Simulation summary

Compound, Space group, System, lab value, Functional, Remark, Result
trigonal PtSrSO6, P312, -, -, r²SCAN, -, formation energy -1.44 eV per atom
orthorhombic Au2RbPTe4, I222, -, -, WC, -, volume 32.4 Å^3/atom
tetragonal ZrSrO3, -, -, -, PBEsol, -, ⟨ε∞⟩ 4.674; orientationally averaged refractive index in the long-wavelength limit 2.162; extraordinary minus ordinary refractive index 0.034
trigonal Ta2Si3C5, P3m1, [0001] axis strained uniaxially by -2.25%, -, SevenNet-l3i5 (machine-learned potential), -, lowest optical-branch frequency at the BZ center (negative for an imaginary mode) 49.17 cm^-1
tetragonal BiMgRb, P4/nmm, ε_biax = -0.75% in the (110) plane, -, LDA, -, ΔE vs. the undeformed cell 0.613 meV per atom; mean in-plane normal stress in the tension-positive convention -0.400 GPa
RbScSe2, R-3m, -, -, LDA, -, volume 25.6 Å^3/atom
tetragonal WTiGe, P4/nmm, -, -, PET-OMAD-S (machine-learned potential), -, lowest optical-branch frequency at the BZ center (negative for an imaginary mode) 73.63 cm^-1
antifluorite Li2O, -, [001] axis strained uniaxially by +3%, -, PET-OMAD-S (machine-learned potential), -, ΔE vs. the undeformed cell 4.443 meV per atom; axial stress under uniaxial loading (tensile positive) 5.887 GPa
trigonal Cd3MgSe2Te2, P3m1, at 8 gigapascals, -, r²SCAN, -, calculated minimum vertical band gap 1.232 eV
NbIr, P4/mmm, -, volume 15.67 Å³/atom (diffraction), MACE-MPA-0 (machine-learned potential), -, volume 16.2 Å^3/atom
InGa2AlN2As2, Pm, at 4 GPa, -, PET-OMat-S (machine-learned potential), -, lowest optical-branch frequency at the BZ center (negative for an imaginary mode) 53.54 cm^-1
N, Immm, -, "N2 (solid): refractive index 1.22 (at 488 nm, 60 K)", HSE06+BSE, -, Eb^exc of the direct-exciton ground state 6.065 eV; spectral position of the lowest-energy bright exciton 7.533 eV; refractive index n at 589 nm with electron-hole interaction 1.431
cubic Cd3Nb, Pm-3m, -, -, optPBE-vdW, -, formation energy 0.15 eV per atom
C40 VSi2, -, [11-20] axis strained uniaxially by -1.2%, -, r²SCAN, without LO-TO splitting, maximum zone-center phonon frequency (no LO-TO splitting) 430 cm^-1
orthorhombic N2O, Pnma, at 4 gigapascals, -, r²SCAN+D3(BJ), without LO-TO splitting, maximum zone-center phonon frequency (no LO-TO splitting) 2360 cm^-1
monoclinic BaAs3, C2/m, -, -, HSE06, -, volume 27.8 Å^3/atom
NaRbSeO4, I-4, -, -, SevenNet-l3i5 (machine-learned potential), -, volume 22.7 Å^3/atom
monoclinic PbSbTe3, P21/m, -, -, r²SCAN+rVV10, -, density of states within about 0.2 eV of the Fermi energy 0.539 states/eV per atom
monoclinic Mo3S3Se2Te, Cm, ε_biax = -0.75% in the (001) plane, -, MACE-MPA-0+D3(BJ) (machine-learned potential), without LO-TO splitting, maximum zone-center phonon frequency (no LO-TO splitting) 424 cm^-1
cubic Co4Mg3Si4, I-43m, -, -, MS-B86bl, -, volume 14.7 Å^3/atom
chalcopyrite CdSiAs2, I-42d, ε_biax = +2% in the (100) plane, unstrained CdSiAs2 (I-42d): band gap 1.6 eV, HISS, -, calculated minimum vertical band gap 1.828 eV; ΔE vs. the undeformed cell 6.425 meV per atom; mean in-plane normal stress in the tension-positive convention 2.139 GPa
tetragonal CaBa3S4, P4/mmm, same cell size and shape as Ba3CaSe4, -, PBEsol, without LO-TO splitting, maximum zone-center phonon frequency (no LO-TO splitting) 257 cm^-1
monoclinic VNbCaO6, Cm, -, -, r²SCAN, doubtful: the cell and its end members may not have kept one structure, "E_mix (ref. CaV2O6 and CaNb2O6, both C2/m) 14.19 meV per atom"
trigonal Mg2CaSb2, P-3m1, -, -, r²SCAN, -, formation energy -0.89 eV per atom